Within DFT-r2SCAN, SrCaCdP2 (Cmc21) (no spin) is found to have an E_f of -1.07 eV atom⁻¹.
A15 Mo₃Al (No. 223) was studied in DFT-r2SCAN, where its K0 equals 236 GPa.
Dy₂Au₃Ga₅ (No. 72) was studied in DFT-r2SCAN (remark: 4f moments left out), where its net spin moment equals 0.00 μB/atom.
Ba2MoO3F4 (Cc) was studied in DFT-r2SCAN, where its K0 equals 64 GPa.
Within r2SCAN+rVV10, B4 magnesium selenide is found to have a STH level depth of 0.73 eV and a hole self-trapping energy of 0.023 eV.
LaPtInH₂ (No. 194) was studied in DFT-r2SCAN, where its K0 equals 89 GPa.
YbMnO3 (Pnma) was studied in DFT-r2SCAN (remark: the magnetic order is undecided), where its largest atomic magnetic moment equals 3.16 Bohr magnetons, its magnetic polarization J equals 0.65 T and its energy by which FM order is favored over the best competing order equals -8 meV per magnetic atom. Experimentally, YbMnO3 (hexagonal, P63cm) has an ordered moment of 3.23 μB (for Mn, 1.5 K, neutron powder diffraction).
Within r2SCANh, ScGeTe₃ (No. 148) is found to have a volume of 32.5 Å^3/atom.
MnPt₂Al₄ (No. 166) was studied in DFT-r2SCAN, where its K0 equals 150 GPa.
Within DFT-r2SCAN, a (20-23)-oriented surface of ScCuPb (No. 186) is found to have an E_surf of 1.24 J/m².
Within DFT-r2SCAN, HfNiAl (No. 189) is found to have a theoretical density of 9.51 g/cm3, an energy relative to competing phases of -65 meV atom⁻¹, an E_coh of 5.57 eV atom⁻¹ and a density of states at the Fermi level of 0.33 per eV per atom.
A (0001)-oriented surface of BiPt₂Te₃ (No. 164) was studied in r2SCAN+rVV10, where its work function equals 4.45 eV.
Within r2SCAN+rVV10, a (11-4)-oriented surface of CdGa₄Sb₄Se (No. 8) is found to have a semilocal ionisation potential IP = E_vac − EV of 4.80 eV and an electron affinity at the semilocal level of 4.29 eV.
Bi17Sc6SbO36 (P1) was studied in r2SCANh, where its theoretical bandgap equals 3.44 eV.
ScZr₂Co (No. 62) was studied in DFT-r2SCAN, where its net spin moment equals 0.00 μB/atom.
Within r2SCAN+rVV10, TlGaF6 (R-3) is found to have an average electron effective mass of 0.57 m_e.
Within r2SCAN0, Sr₂₄Hf₅VO₃₆ (No. 2) is found to have an E_f of -3.19 eV atom⁻¹.
The (201) surface of Cs2PbTe3 (C2/m) was studied in r2SCAN+rVV10, where its E_surf equals 0.28 J/m².
Li₂BaS₂ (No. 139) was studied in DFT-HSE06, where its theoretical bandgap equals 2.93 eV.
Within the study of a defect (r2SCAN+rVV10, against HSE06's band edges), Hᵢ in Tl₅Nb₂S₄Br₉ (No. 71) is found to have a defect formation energy at mid-gap under the most favorable growth conditions of 1.92 eV.
Within RPBE, a (112)-oriented surface of ordered Ga₀.₅Al₀.₅Sb (No. 115) is found to have an oxygen adsorption energy calculated with the RPBE functional of -0.07 eV, a DFT-RPBE CO adsorption energy of -0.43 eV and a relative adsorption energy Ead(O) − Ead(CO) at the RPBE level of 0.36 eV.
ordered ZnTe₀.₂S₀.₈ (No. 160) was studied in r2SCAN+rVV10, where its volume equals 21.0 Å^3/atom.
Within DD-RSH-CAM with spin-orbit coupling, Sr3MgSi2O8 (C2/c) is found to have a theoretical DD-RSH-CAM minimum direct gap minus fundamental gap of 0.01 eV.
The (001) surface of KHoTe4 (P4/nbm) was studied in band alignment in G0W0 (on r2SCAN's bands) (remark: 4f levels left out), where its E_vac − E_VBM at the G0W0 level equals 2.21 eV and its EA (G0W0, most stable surface) equals 1.26 eV.
CaY₂O₄ (No. 62) was studied in DFT-r2SCAN, where its theoretical density equals 4.85 g/cm3, its energy relative to competing phases equals 60 meV atom⁻¹ and its E_coh equals 6.72 eV atom⁻¹.
Within DFT-r2SCAN, a (10-11)-oriented surface of Ca₂Al₃Ge (No. 166) is found to have an E_surf of 0.99 J/m².
Within r2SCANh, zirconium(IV) molybdate (No. 15) is found to have a volume of 13.0 Å^3/atom. Measurements on it find a volume of 13.00 Å³/atom (diffraction).
Within DFT-r2SCAN, TbAuGa₂ (No. 63) (remark: 4f levels left out) is found to have a theoretical bandgap of 0.00 eV.
A (0001)-oriented surface of ilmenite-type manganese metastannate was studied in the study of adsorption in HSE06+D4 (starting from r2SCAN's structures), where its energy of adsorption of OH from the D4-corrected HSE06 hybrid functional equals 0.68 eV.
AgIrS₂ (No. 11) was studied in DFT-r2SCAN, where its volume equals 19.6 Å^3/atom.
Within DFT-r2SCAN, ZrCoSi (No. 44) is found to have a net spin moment of 0.00 μB/atom.
Within DFT-r2SCAN, Hf2Al (I4/mcm) (face: (0 0 1)) is found to have an E_surf of the energetically most favourable (001) termination of 1.95 J/m².